Computed values

Q: What does r2SCAN+U give for ScWO4 (Cmmm) (remark: with a gain too small to trust)?
A: The spin-spiral turn angle between the closest neighbors that turn, measured from collinear alignment is 33 degrees.

Q: What does r2SCAN+rVV10 give for Mg4TeSe3 (Pmn21)?
A: The bulk elastic modulus is 47 GPa.

Q: What does G0W0 with spin-orbit coupling give for massicot (lead monoxide)?
A: The computed bandgap energy is 3.08 eV.
As measured, PbO (Pbcm) has a band gap of 2.7 eV (at an unstated temperature).

Q: What does rev-vdW-DF2 give for germyl chloride (GeH3Cl) (Cmc21)?
A: The net spin moment is 0.00 μB/atom.

Q: What does r2SCAN give for the (110) surface plane of ZrSi2O6 (C2/c)?
A: The γ_surf is 0.96 J/m^2.

Task: estimate the PBEsol+DMFT at 600 K with a fixed double counting, paramagnetic result for NbMnP (Pnma).
Answer: computed paramagnetic-phase band gap from dynamical mean-field theory 0.0 eV, DFT+DMFT mass enhancement factor 3.14, γ per formula unit (DMFT) 39.9 mJ/(mol K²), largest equal-time local moment ⟨m_z²⟩^(1/2) from dynamical mean-field theory (DMFT) 2.35 Bohr magnetons and DMFT long-time local moment along one axis in the paramagnetic state, maximum over sites 1.44 Bohr magnetons

Q: What does r2SCAN give for Mn5Co3 (P4/mmm)?
A: The E_form is -0.19 eV atom⁻¹.

Q: What does HSE06 give for Bi3ScO6 (R-3)?
A: The bulk modulus K at the HSE06 level is 66.9 GPa, the elastic shear modulus μ at the HSE06 level is 37 GPa and the HSE06 Young's modulus is 93 GPa.

Q: What does r2SCAN+rVV10 give for silver tetrathioarsenate (Ag3AsS4) (Pmn21)?
A: The G is 13 GPa and the E-modulus is 37 GPa.

Task: estimate the r2SCAN+rVV10 result for the (10-1) surface of SrH4P2O6 (P-1).
Answer: γ_surf 0.37 J/m^2

Q: What does r2SCAN give for K3AuGe4 (Pmmn)?
A: The calculated density is 4.14 g/cm³, the energy relative to competing phases is -53 meV/atom and the cohesive energy per atom is 3.00 eV atom⁻¹.

Q: What does HSE06 give for Ba4Ga2O7 (P21/c)?
A: The computed direct gap Eg^dir is 5.19 eV.

Q: What does r2SCAN+rVV10 give for Lu2Se2S (Fddd)?
A: The calculated density is 7.04 g/cm³, the energy relative to competing phases is 5 meV/atom and the cohesive energy per atom is 5.70 eV atom⁻¹.

Q: What does r2SCAN+U give for NiMnF6 (R-3)?
A: The atomic volume is 11.5 Å³ per atom.

Task: estimate the PBEsol result for the (221) surface plane of A15 trichromium silicide (NM calculation).
Answer: γ_surf 3.61 J/m^2

Q: What does r2SCAN give for Nb2VC2 (C2/m)?
A: The G is 139 GPa and the E-modulus is 347 GPa.